DFT results

Formula  Symmetry  expt.  Theory  Remark  Atomic volume [Å³/atom]
Na3N  Pm-3m  volume = 26.37 Å³/atom (293 K, diffraction)  PBEsol  -  26
Pt4Al3In3  No. 8  -  HSE06  -  18
In10N2As3PSb4  No. 6  -  PBEsol  -  28
InCuSnS3  No. 40  -  MACE-MPA-0 (machine-learned potential)  -  21
Ba2Sr2HfTiS8  No. 38  -  r2SCAN  -  26
RbMgP  No. 129  -  HSE06  -  27
SnWMoS6  No. 8  -  r2SCAN+D3(BJ)  -  20
SrReSi  P4/nmm  -  N12  -  23
RaSr2Cd6As6  No. 162  -  PET-MAD-S 1.6 (machine-learned potential)  -  27
Pt6Ag3AuCu4  No. 1  -  EAM (force field)  -  14
Ti5Ru4Cu  No. 83  -  PET-MAD-S 1.6 (machine-learned potential)  -  15
Ca5Au2  C2/c  volume = 31.50 Å³/atom (diffraction)  PET-MAD-S 1.6 (machine-learned potential)  -  32
CsNaPtAs2  No. 63  -  PET-OMat-S+D3(BJ) (machine-learned potential)  doubtful: it relaxed to a cell whose proportions differ from the given one's by over 8%  26
BaSnS3  No. 99  -  PBEsol  -  27
RaCd2Sb2  No. 164  -  PBEsol  -  33
PtGe2 (platinum digermanide)  No. 225  PtGe2 (Pnnm): volume = 17.39 Å³/atom (diffraction)  r2SCAN+SOC  -  18
Co5RhNi5  No. 1  -  PBEsol  -  11
SrCu2Al3  No. 191  -  r2SCAN  -  18
AlSeCl  P3m1  -  HSE06+D3  -  27
V2AlN  No. 166  -  r2SCAN  -  12
ZrRu  No. 63  ZrRu (Pm-3m): volume = 17.21 Å³/atom (diffraction)  optPBE-vdW  -  18
Ca2Mg3Y  No. 123  -  PET-OMat-S (machine-learned potential)  -  30
Sc4RuCo  No. 97  -  MACE-MPA-0 (machine-learned potential)  -  19
Ni2ZnSn3Pb  No. 8  -  HSE06  -  20
Ti2NbMn3  No. 123  -  r2SCAN  -  13
CaCd2TeO6  No. 146  -  PBEsol  -  13
In2AlPSbAs  No. 6  -  PBEsol  -  27
ZnCd2HgTe4  No. 111  -  Stillinger-Weber (force field)  -  32
SrAg2Te2  No. 15  -  PBEsol  -  30
Sc5SnBi4  No. 87  -  PBEsol  -  26
Sc2InAl2N5  No. 44  -  MACE-MPA-0 (machine-learned potential)  -  11
K2CdGeSe2S2  No. 5  -  PET-OMat-S (machine-learned potential)  -  28